r²SCAN run on wurtzite GaP, -2.25% biaxial strain in the (11-20) plane finished: atomic volume = 19.6 Å³/atom; vs experiment: unstrained GaP (F-43m): volume 20.24 Å³/atom (diffraction)
r²SCAN run on rhombohedral SnGe2C in R3m, rhombohedral, -2% biaxial strain in the (0001) plane finished: atomic volume = 18.7 Å³/atom
r²SCAN run on orthorhombic Pt4AuCuSn2 in Amm2, orthorhombic finished: atomic volume = 16.4 Å³/atom
SCAN run on ZrInZn2 in I-4m2 finished: atomic volume = 18.4 Å³/atom
HSE run on Mg3ZnO4 in Pm-3m finished: atomic volume = 9.4 Å³/atom
PET-OMAD-S (machine-learned potential) run on VSn in I4/mmm finished: atomic volume = 18.8 Å³/atom
DFT-LDA run on trigonal MgPb2SSe2 in P-3m1, trigonal finished: atomic volume = 24.6 Å³/atom
GFN1-xTB (tight binding) run on tetradymite-type Bi2Te2Se in R-3m, rhombohedral finished: atomic volume = 28.4 Å³/atom